r²SCAN+DMFT at 300 K with a fixed double counting, paramagnetic predicts that Mn5B3 (space group I4/mcm) (double counting: fixed, kelvin: 300) has a paramagnetic DMFT band gap of 0.0 eV, a largest dynamically screened local magnetic moment along a single axis in the paramagnetic phase (DMFT) of 0.69 μB and a largest DMFT instantaneous local moment m_inst along the spin quantisation axis of 2.11 μB.
r²SCAN+DMFT at 1000 K, paramagnetic gives FeNi2O4 (space group Fd-3m, No. 227) (double counting: following, kelvin: 1000) a paramagnetic DMFT band gap of 0.0 eV, a largest dynamically screened local magnetic moment along a single axis in the paramagnetic phase (DMFT) of 4.42 μB and a largest DMFT instantaneous local moment m_inst along the spin quantisation axis of 4.49 μB.
r²SCAN+DMFT at 600 K with a fixed double counting, paramagnetic predicts that Ga5Co6Fe (space group Cmmm, No. 65) (double counting: fixed, kelvin: 600) has a paramagnetic DMFT band gap of 0.0 eV, a largest dynamically screened local magnetic moment along a single axis in the paramagnetic phase (DMFT) of 2.59 μB and a largest DMFT instantaneous local moment m_inst along the spin quantisation axis of 2.79 μB.
r²SCAN+DMFT at 600 K with a fixed double counting, paramagnetic predicts that Heusler AlNbCo2 (space group Fm-3m, No. 225) (double counting: fixed, kelvin: 600) has a paramagnetic DMFT band gap of 0.0 eV.
r²SCAN+DMFT at 600 K with a fixed double counting, paramagnetic predicts that Co21W2B6 (space group Fm-3m, No. 225) (double counting: fixed, kelvin: 600) has a paramagnetic DMFT band gap of 0.0 eV.
r²SCAN+DMFT at 600 K, paramagnetic gives Mn2Zr (space group P6_3/mmc, No. 194) (double counting: following, kelvin: 600) a paramagnetic DMFT band gap of 0.0 eV and a largest DMFT instantaneous local moment m_inst along the spin quantisation axis of 2.54 μB.
Measurements on Fe5SiB2 (I4/mcm) find a band gap of 0 eV (metallic, no gap). r²SCAN+DMFT at 600 K with U = 6.6 eV, J = 1 eV and a fixed double counting, paramagnetic predicts that Fe5SiB2 (space group I4/mcm, No. 140) (u: 6.6, j: 1.0, double counting: fixed, kelvin: 600) has a paramagnetic DMFT band gap of 0.0 eV, a largest dynamically screened local magnetic moment along a single axis in the paramagnetic phase (DMFT) of 1.05 μB and a largest DMFT instantaneous local moment m_inst along the spin quantisation axis of 2.04 μB.
r²SCAN+DMFT at 600 K with a fixed double counting, paramagnetic predicts that Heusler FeCo2Ge (double counting: fixed, kelvin: 600) has a paramagnetic DMFT band gap of 0.0 eV, a largest dynamically screened local magnetic moment along a single axis in the paramagnetic phase (DMFT) of 2.56 μB and a largest DMFT instantaneous local moment m_inst along the spin quantisation axis of 2.76 μB.
r²SCAN+DMFT at 600 K with a fixed double counting, paramagnetic predicts that CoBe3 (space group I4/mmm) (double counting: fixed, kelvin: 600) has a paramagnetic DMFT band gap of 0.0 eV.
r²SCAN+DMFT at 600 K with a fixed double counting, paramagnetic gives Fe2ThGe2 (space group I4/mmm, No. 139) (double counting: fixed, kelvin: 600) a paramagnetic DMFT band gap of 0.0 eV, a largest dynamically screened local magnetic moment along a single axis in the paramagnetic phase (DMFT) of 0.67 μB and a largest DMFT instantaneous local moment m_inst along the spin quantisation axis of 1.91 μB.
r²SCAN+DMFT at 600 K with a fixed double counting, paramagnetic gives Ga2FeMn (space group P4/mmm, No. 123) (double counting: fixed, kelvin: 600) a paramagnetic DMFT band gap of 0.0 eV, a largest dynamically screened local magnetic moment along a single axis in the paramagnetic phase (DMFT) of 2.78 μB and a largest DMFT instantaneous local moment m_inst along the spin quantisation axis of 3.13 μB.
r²SCAN+DMFT at 600 K with a fixed double counting, paramagnetic predicts that Ni9Mg2La (space group R-3m, No. 166) (double counting: fixed, kelvin: 600) has a paramagnetic DMFT band gap of 0.0 eV.
In the lab, Ni3Mn (ordered fcc, Pm-3m) shows a band gap of 0 eV (metallic, no gap). r²SCAN+DMFT at 1000 K with a fixed double counting, paramagnetic predicts that L12 Ni3Mn (double counting: fixed, kelvin: 1000) has a paramagnetic DMFT band gap of 0.0 eV, a largest dynamically screened local magnetic moment along a single axis in the paramagnetic phase (DMFT) of 3.33 μB and a largest DMFT instantaneous local moment m_inst along the spin quantisation axis of 3.54 μB.
PBEsol+DMFT at 600 K, paramagnetic gives Sr6Co4O13 (space group Cmmm) (double counting: following, kelvin: 600) a paramagnetic DMFT band gap of 0.0 eV, a largest dynamically screened local magnetic moment along a single axis in the paramagnetic phase (DMFT) of 3.32 μB and a largest DMFT instantaneous local moment m_inst along the spin quantisation axis of 3.43 μB.
r²SCAN+DMFT at 600 K with a fixed double counting, paramagnetic predicts that Co2TaGa (space group Fm-3m) (double counting: fixed, kelvin: 600) has a paramagnetic DMFT band gap of 0.0 eV.
r²SCAN+DMFT at 600 K with a fixed double counting, paramagnetic predicts that Co14Ni (space group P42/mnm) (double counting: fixed, kelvin: 600) has a paramagnetic DMFT band gap of 0.0 eV.
r²SCAN+DMFT at 600 K with J = 0.95 eV and a fixed double counting, paramagnetic gives CoMn3Si4 (space group R3, No. 146) (j: 0.95, double counting: fixed, kelvin: 600) a paramagnetic DMFT band gap of 0.0 eV and a largest DMFT instantaneous local moment m_inst along the spin quantisation axis of 2.00 μB.
r²SCAN+DMFT at 300 K with a fixed double counting, paramagnetic gives C14 Mn2Nb (double counting: fixed, kelvin: 300) a paramagnetic DMFT band gap of 0.0 eV, a largest dynamically screened local magnetic moment along a single axis in the paramagnetic phase (DMFT) of 0.72 μB and a largest DMFT instantaneous local moment m_inst along the spin quantisation axis of 2.25 μB.
r²SCAN+DMFT at 600 K with a fixed double counting, paramagnetic predicts that fct iron platinum (double counting: fixed, kelvin: 600) has a paramagnetic DMFT band gap of 0.0 eV.
r²SCAN+DMFT at 600 K with a fixed double counting, paramagnetic gives Fe2LuSi2 (space group I4/mmm, No. 139) (double counting: fixed, kelvin: 600) a paramagnetic DMFT band gap of 0.0 eV.